Compound, Space group, System, Theory, Remark, Debye temperature from elastic constants [K], measured
Y2MoO2, I4/mmm, -, PBEsol, not the ground state, 323.7, -
V5Ir, "Cmmm, no. 65", -, PBEsol, -, 465.4, -
SrSc2Te4, "P2/m, no. 10", -, PBEsol, -, 212.2, -
FrYO2, "P6_3/mmc, no. 194", -, PBEsol, -, 293.9, -
ZrTi2Ag, P4/mmm, -, PBEsol, -, 332.9, -
HfZrMoGa, "P4mm, no. 99", -, PBEsol, -, 301.1, -
AgBiF4, "I4_1/amd, no. 141", -, PBEsol+D3, -, 248.3, -
RbCdP, P4/nmm, -, PBEsol, -, 211.5, -
monoclinic hafnia, "P2_1/c, no. 14", P = 2 GPa, r2SCAN, -, 479.6, "HfO2 (P21/c) at ambient pressure: Debye temperature 484 K (polycrystal, from elastic constants, from sonic-resonance elastic moduli)"
ZnAlAsS, "R3m, no. 160", -, WC, -, 356.9, -
MoWTi2Si4, "Pmm2, no. 25", -, PBEsol, -, 496.4, -
Mg3HgS2Se2, "Pmm2, no. 25", -, PET-OMAD-S (machine-learned potential), -, 214.5, -
BaSrIrNiO6, "F-43m, no. 216", -, MACE-MPA-0 (machine-learned potential), -, 410.5, -
Ag4Al, Immm, -, r2SCAN, -, 238.0, -
Ti2GaN, "R-3m, no. 166", -, PBEsol, -, 592.9, -
InAl3P2Sb2, "P3m1, no. 156", -, PBEsol, -, 314.4, -